{"formula": "indium(II) selenide (InSe)", "sg": "R3m, no. 160", "xc": "PBE+D3(BJ)", "lattice constant a [Å]": 4.025, "lattice constant c [Å]": 24.83, "density [g/cm³]": 5.543, "mean distance to the nearest neighbour [Å]": 2.655, "mean spacing of the layers [Å]": 8.277, "experiment": "a = 4.015 Å (rhombohedral), density 5.53 g/cm³ (rhombohedral)"}
{"formula": "NbCu", "sg": "P6_3/mmc, no. 194", "case": "niobium-site tantalum, 1 in 16", "xc": "PBEsol", "lattice constant a [Å]": 3.978, "lattice constant c [Å]": 4.670, "mean distance from the doped site to its 6 nearest neighbours [Å]": 2.566, "change in volume per atom [%]": -0.033}
{"formula": "VTaC2", "sg": "R-3m, no. 166", "case": "tantalum-site hafnium, 14.3% Hf", "xc": "PBE", "lattice constant a [Å]": 3.084, "lattice constant c [Å]": 14.93, "mean distance from the doped site to its 6 nearest neighbours [Å]": 2.239, "change in volume per atom [%]": 0.701}
{"formula": "LiInAsCl", "sg": "R3m", "case": "Se substituting for Cl, 1 in 7", "xc": "PBEsol", "lattice constant a [Å]": 4.166, "lattice constant c [Å]": 20.50, "mean distance from the doped site to its 4 nearest neighbours [Å]": 2.505, "change in volume per atom [%]": -0.718}
{"formula": "ScAl7N8", "sg": "Pm", "xc": "PBE", "lattice constant a [Å]": 5.523, "lattice constant b [Å]": 3.180, "lattice constant c [Å]": 10.16}
{"formula": "orthorhombic ruthenium diboride", "xc": "r2SCAN", "lattice constant a [Å]": 2.871, "lattice constant b [Å]": 4.641, "lattice constant c [Å]": 4.037, "density [g/cm³]": 7.576, "mean distance to the nearest neighbour [Å]": 1.934, "shortest distance between two atoms [Å]": 1.823, "experiment": "a = 4.646, b = 2.866, c = 4.046 Å (orthorhombic, powder XRD, on the paper's own axes), density 7.567 g/cm³ (X-ray)"}
{"formula": "TiCuAl4", "sg": "Amm2, no. 38", "xc": "PBE", "lattice constant a [Å]": 3.866, "lattice constant b [Å]": 3.942, "lattice constant c [Å]": 11.98, "density [g/cm³]": 3.990, "mean distance to the nearest neighbour [Å]": 2.731, "shortest distance between two atoms [Å]": 2.709}
{"formula": "indium monobismuthide (InBi)", "sg": "P4/nmm, no. 129", "case": "indium-site germanium, 6.25% Ge", "xc": "PBEsol", "lattice constant a [Å]": 4.909, "lattice constant c [Å]": 4.822, "mean distance from the doped site to its 12 nearest neighbours [Å]": 3.422, "change in volume per atom [%]": -0.322}
{"formula": "CaGaGe", "sg": "P6_3/mmc, no. 194", "case": "germanium-site aluminum, 1 in 12", "xc": "PBEsol", "lattice constant a [Å]": 4.229, "lattice constant c [Å]": 16.90, "mean distance from the doped site to its 3 nearest neighbours [Å]": 2.511, "change in volume per atom [%]": 0.591}
{"formula": "TiPtSi2", "sg": "Pmc2_1, no. 26", "xc": "PBE", "lattice constant a [Å]": 3.843, "lattice constant b [Å]": 4.680, "lattice constant c [Å]": 6.653, "density [g/cm³]": 8.301, "mean distance to the nearest neighbour [Å]": 2.432, "shortest distance between two atoms [Å]": 2.424}
{"formula": "orthorhombic tridymite (silicon(IV) oxide)", "sg": "C222_1, no. 20", "xc": "PBEsol", "lattice constant a [Å]": 4.971, "lattice constant b [Å]": 8.842, "lattice constant c [Å]": 8.325, "density [g/cm³]": 2.181, "mean distance to the nearest neighbour [Å]": 1.625, "shortest distance between two atoms [Å]": 1.619, "experiment": "a = 5.034, b = 8.755, c = 8.212 Å (diffraction, on the paper's own axes), density 2.26 g/cm³ (α-tridymite, natural mineral)"}
{"formula": "MnPtPd2Ni4", "sg": "P4mm", "xc": "r2SCAN", "lattice constant a [Å]": 3.728, "lattice constant c [Å]": 7.358}
{"formula": "ordered W0.5Mo0.5S0.5Te1.5", "sg": "P-3m1, no. 164", "case": "tellurium-site antimony (site 1 of 3), 1 in 18", "xc": "rev-vdW-DF2", "lattice constant a [Å]": 3.434, "mean distance from the doped site to its 3 nearest neighbours [Å]": 2.780, "change in volume per atom [%]": -0.448}
{"formula": "alpha-tin(II) selenide", "sg": "Pnma, no. 62", "xc": "rVV10", "lattice constant a [Å]": 11.91, "lattice constant b [Å]": 4.257, "lattice constant c [Å]": 4.548, "density [g/cm³]": 5.694, "mean distance to the nearest neighbour [Å]": 2.812, "mean spacing of the layers [Å]": 5.955, "experiment": "a = 11.515, b = 4.159, c = 4.451 Å (on the paper's own axes), density 6.18 g/cm³ (theoretical (fully dense) density)"}
{"formula": "lanthanum monoselenide (LaSe)", "case": "slab model of the (110) surface, about 8 Å thick", "xc": "PBEsol", "lattice constant a [Å]": 4.257, "lattice constant b [Å]": 6.020, "mean distance to the nearest neighbour [Å]": 2.952, "height between the outermost atoms [Å]": 6.543}
{"formula": "ordered InP0.5As0.25Sb0.25", "sg": "R3m, no. 160", "case": "indium-site magnesium (next to 3 P and 1 Sb), 1 in 16", "xc": "PBE", "lattice constant a [Å]": 4.338, "lattice constant c [Å]": 43.27, "mean distance from the doped site to its 4 nearest neighbours [Å]": 2.645, "change in volume per atom [%]": -0.831}